DFT results

Calculations on ordered Ga$_{0.5}$Al$_{0.5}$As$_{0.25}$Sb$_{0.75}$ [R3m, no. 160] with PBEsol yield a formation energy per atom of -0.2 eV/atom.
Calculations on a 2D sheet of ordered MoS$_{1.5}$Se$_{0.5}$ with vdW-DF-cx yield a theoretical direct band gap of 1.730 eV.
With HSEsol, we obtain for YTaO$_{4}$ [P$\bar{4}$m2, no. 115] (P = 2 GPa) a theoretical direct band gap of 4.279 eV. Measurements on YTaO4 (C2/c) at ambient pressure find an optical gap of 5.0 eV (single crystal, absorption edge from Tauc plots of polarized transmittance).
With PBE, we obtain for PbZnSSe [P3m1] a ρ of 5.480 g/cc, an average distance from each atom to its closest neighbor of 2.551 Å, an a-axis length of 3.954 Å, a lattice parameter c of 8.587 Å and an avg. NN distance at the Zn site (6 neighbors) of 3.090 Å.
Calculations on 1H-CaAlSi (+1% equibiaxial strain in (0001)) with MACE-MPA-0 (machine-learned potential) yield a strain-induced change in total energy of 2.526 meV per atom and an average of the two in-plane principal stresses (tension taken as positive) of 1.760 GPa.
Calculations on ordered Mg$_{0.5}$Zn$_{0.5}$Ga$_{2}$O$_{4}$ [F$\bar{4}$3m, no. 216] (constrained to the MgZnIn$_{4}$O$_{8}$ lattice) with PBEsol yield an average distance from each atom to its closest neighbor of 2.118 Å and an avg. NN distance at the Ga site (6 neighbors) of 2.116 Å.
With PBE, we obtain for ordered InTe$_{0.5}$S$_{0.5}$ [P4/mmm, no. 123] a D(E) averaged from about 0.2 eV below to about 0.2 eV above E$_{F}$ of 0.390 states/eV per atom and a Fermi-surface average of v$_{F}$ of 8.566 10⁵ m/s.
Calculations on ordered Sn$_{0.5}$Ge$_{0.5}$O [P4/nmm, no. 129] with rev-vdW-DF2 yield an a-axis length of 3.730 Å, a lattice parameter c of 9.223 Å, a ρ of 5.782 g/cc, an average distance from each atom to its closest neighbor of 2.165 Å, a d$_{min}$(O–first shell) of 2.111 Å and a distance from oxygen to the furthest atom in its first coordination sphere of 2.218 Å.
With HSE06@PBE, we obtain for Rb2KAsF6 [Fm-3m] (+0.75% shear strain between [001] and [110]) (remark: doubtful: the k-points may have missed a band edge, or a crossing of bands) a theoretical band gap of 6.0 eV.
Calculations on WC-type NbN with PBE yield a D(E) averaged from about 0.2 eV below to about 0.2 eV above E$_{F}$ of 0.113 states/eV per atom, a Hill shear modulus of 214.3 GPa, a VRH-averaged elastic modulus E of 523.9 GPa, an elastic constant C$_{11}$ of 568.5 GPa, an elastic constant C$_{12}$ of 204.7 GPa and an elastic constant C$_{13}$ of 132.3 GPa. As measured, NbN (hexagonal epsilon, P63/mmc) has a shear modulus of 201 GPa (ceramic, 300 K, ultrasonic measurements). As measured, NbN (hexagonal) has a Young's modulus of 480 GPa.
With Tersoff (force field), we obtain for Ge$_{9}$Si$_{5}$ [R3m, no. 160] (-1.6% equibiaxial strain in (0001)) a strain-induced change in total energy of 6.987 meV per atom and an average of the two in-plane principal stresses (tension taken as positive) of -3.302 GPa.
With MACE-MPA-0 (machine-learned potential), we obtain for GeCd3Zn2O6 [P3m1] a lowest Γ-point phonon frequency excluding acoustic modes (imaginary reported as negative) of -29.62 cm-1.